Computed values

monoclinic HfSbTe4 (C2/m), two-dimensional crystal, 1 ML by r2SCAN+D3(BJ) → formation energy -0.40 eV per atom
rhombohedral Ba2N(11-20) slab (R-3m), film 5.9 angstroms in thickness by DFT-PBEsol → surface energy 0.40 J/m²
CaCu2S2 (P-3m1), As substituting for S, 1 in 18 by DFT-r2SCAN → lattice constant a 3.899 Å, lattice constant c 6.541 Å, mean distance from the doped site to its 4 nearest neighbours 2.379 Å, change in volume per atom 0.798 %
tetragonal MgBi2O6(001) slab (P4_2/mnm), film 4.9 angstroms in thickness by DFT-HSE06 → theoretical smallest direct gap 2.628 eV [lab value: bulk MgBi2O6 (trirutile, P42/mnm): band gap = 1.66 eV (powder, UV-Vis diffuse reflectance)]